Computed values

lithium metaborate (space group P2_1/c), neutral vacant oxygen site (4-fold site), calculated in a cell of 32 atoms
functional: HSE06@PBE
calculated largest gap near EF: 4.283 eV
calculated energy separation between the highest filled and lowest empty states: 4.283 eV
measured: undoped LiBO2 (P21/c): optical gap = 7.56 eV (vacuum-UV transmission cutoff)

C49 TiSi2 (space group Cmcm)
functional: r²SCAN
V/N: 14.2 Å3/atom
measured: TiSi2 (Fddd): volume = 14.14 Å³/atom (diffraction)

ZnAg6Mg (space group P4/mmm), neutral magnesium self-interstitial, calculated in a cell of 32 atoms
functional: LDA
DOS near EF (about ±0.4 eV): 0.269 states/eV per atom

PtTe (space group R-3m), sheet, 1 layer
functional: PBE
WF: 4.51 eV